Calculated properties

Task: estimate the DFT (PBE) result for orthorhombic ZrGe$_{3}$O$_{8}$ in #21 (biaxial ε$_{∥}$ = +0.5%, (001) plane).
Answer: cell volume per atom 11.9 Å3/atom

Q: What does DFT (PBE) give for beta-lithium orthovanadate (pressurized to 12 GPa) (remark: doubtful)?
A: The CBM effective mass is 3.37 m_0.

Q: What does PBE0@PBE give for defect chalcopyrite CdAl$_{2}$Te$_{4}$ (-1% [100] uniaxial strain)?
A: The calculated minimum direct band gap is 2.973 eV.

Task: estimate the PW91 result for α-germanium nitride.
Answer: calculated band-gap energy 2.28 eV

Q: What does PET-OMAD-S (machine-learned potential) give for Pb2SeTe in P4/mmm (+0.75% uniaxial strain along [110])?
A: The cell volume per atom is 31.3 Å3/atom.

Task: estimate the DFT (LDA) result for orthorhombic FePtNi$_{2}$ in #25.
Answer: near-Fermi-level density of states (DOS, window half-width ≈ 0.2 eV) 0.950 states/eV per atom, spin polarization P close to the Fermi level -57.29 % and max. atomic spin moment m$_{s}$ 2.947 μB

Q: What does DFT (LDA) give for In2SeS in P3m1 (at 1.5 GPa)?
A: The calculated minimum direct band gap is 0.306 eV.

Q: What does DFT (PBE) give for GeSiC2 in P3m1?
A: The calculated band-gap energy is 1.69 eV.

Q: What does DFT (PBEsol) give for monoclinic In$_{4}$GaAlP$_{6}$ in #8 (-1.5% [100] uniaxial strain)?
A: The lattice parameter a is 17.42 Å, the b lattice parameter is 4.071 Å, the c-axis length is 8.138 Å, the density ρ is 4.385 g/cm^3, the average nearest-neighbor distance ⟨d$_{NN}$⟩ is 2.454 Å and the shortest center-to-vertex distance in the P coordination polyhedron is 2.387 Å.

Task: estimate the DFT (PBEsol) result for cubic CoNi$_{2}$ in #225.
Answer: calculated band-gap energy 0.00 eV

Q: What does DFT (PBEsol) give for tetragonal SnTi$_{3}$Te$_{8}$ in #81?
A: The E$_{form}$ is -0.41 eV atom⁻¹.

Task: estimate the DFT (PBE) result for cubic VPtSi in #216.
Answer: cell volume per atom 16.4 Å3/atom

Q: What does DFT (PBE) give for hexagonal PdCu$_{3}$InBi in #187?
A: The cell volume per atom is 17.6 Å3/atom.

Task: estimate the r²SCAN+rVV10 result for monoclinic W$_{7}$Re in #12.
Answer: calculated band-gap energy 0.00 eV

Task: estimate the PBE+SOC result for cubic Al$_{4}$Sb$_{3}$As in #215 (remark: doubtful: it includes the strain energy of another functional's geometry).
Answer: E$_{form}$ -0.25 eV atom⁻¹

Task: estimate the DFT (PBEsol) result for monoclinic InAl$_{3}$N$_{4}$ in #8 (-1% [001] uniaxial strain).
Answer: strain energy 0.948 meV atom⁻¹ and tension-positive uniaxial stress -2.506 GPa

Q: What does DFT (PBE) give for orthorhombic Ir$_{3}$Cu$_{5}$ in #35?
A: The calculated band-gap energy is 0.00 eV.

Task: estimate the WC result for tetragonal InBP$_{2}$ in #115 (biaxial ε$_{∥}$ = +1.5%, (001) plane).
Answer: near-Fermi-level density of states (DOS, window half-width ≈ 0.2 eV) 0.067 states/eV per atom

Q: What does DFT (PBE) give for CaCu2O2 in I41/amd?
A: The calculated minimum direct band gap is 1.587 eV.

Q: What does LAK give for hexagonal AgSn$_{2}$ in #191?
A: The calculated band-gap energy is 0.00 eV.

Q: What does PET-MAD-S 1.6 (machine-learned potential) give for monoclinic ZrTaVSi$_{6}$ in #3 (+1.5% [010] uniaxial strain)?
A: The strain energy is 3.366 meV atom⁻¹ and the tension-positive uniaxial stress is 4.957 GPa.

Task: estimate the PET-OMat-S (machine-learned potential) result for rhombohedral CdAl in #166.
Answer: E$_{form}$ 0.12 eV atom⁻¹

Task: estimate the SevenNet-0 (machine-learned potential) result for trigonal SnSiO$_{4}$ in #164 (remark: without LO-TO splitting).
Answer: highest phonon wavenumber at q = 0 (without LO–TO splitting) 1128 cm^-1

Q: What does DFT (PBE) give for trigonal KNaCl$_{2}$ in #164 (biaxial ε$_{∥}$ = +0.75%, (0001) plane)?
A: The lattice parameter a is 4.195 Å, the c-axis length is 7.297 Å, the density ρ is 1.986 g/cm^3, the average nearest-neighbor distance ⟨d$_{NN}$⟩ is 2.979 Å, the shortest center-to-vertex distance in the K coordination polyhedron is 3.151 Å and the maximum distance from K to its first-shell neighbors is 3.151 Å.
Experimentally, unstrained Na0.5K0.5Cl (alloy, Fm-3m) has a density of 2.0368 g/cm³ (directly measured bulk density, includes Schottky defects).

Q: What does PBE0 give for tetragonal Ba$_{2}$ZrTiO$_{6}$ in #123 (+3% [110] uniaxial strain)?
A: The calculated band-gap energy is 3.90 eV.
Experimentally, unstrained Ba2ZrTiO6 (alloy, Pm-3m) has a band gap of 3.3 eV (diffuse reflectance).

Q: What does DFT (PBEsol) give for TiTaC2 in R-3m?
A: The cell volume per atom is 10.5 Å3/atom.

Task: estimate the PET-OMat-S (machine-learned potential) result for monoclinic SnSi$_{3}$C$_{2}$Ge$_{2}$ in #8.
Answer: E$_{form}$ 0.28 eV atom⁻¹

Q: What does DFT (PBEsol) give for MgCd4Se2Te3 in I-4m2 (-0.75% uniaxial strain along [110])?
A: The lattice parameter a is 4.475 Å, the c-axis length is 31.15 Å, the density ρ is 5.404 g/cm^3, the average nearest-neighbor distance ⟨d$_{NN}$⟩ is 2.708 Å, the shortest center-to-vertex distance in the Mg coordination polyhedron is 2.593 Å and the maximum distance from Mg to its first-shell neighbors is 2.593 Å.

Task: estimate the DFT (PBEsol) result for rhombohedral AuAsO$_{2}$ in #166.
Answer: cell volume per atom 14.2 Å3/atom

Task: estimate the DFT (LDA) result for HfTa2NbN4 in P-6m2 (P-6m2 order with 20% unlike pairs) (remark: doubtful: it includes the strain energy of another functional's geometry).
Answer: E$_{form}$ -1.67 eV atom⁻¹

Task: estimate the DFT (PBE) result for trigonal InGaAlP$_{3}$ in #156 (biaxial ε$_{∥}$ = -1%, (0001) plane).
Answer: lattice strain Δd/d$_{0}$ of the (0001) planes 0.498 %

Task: estimate the DFT (PBEsol) result for HfZr in P-6m2 (at 6 GPa).
Answer: cell volume per atom 21.0 Å3/atom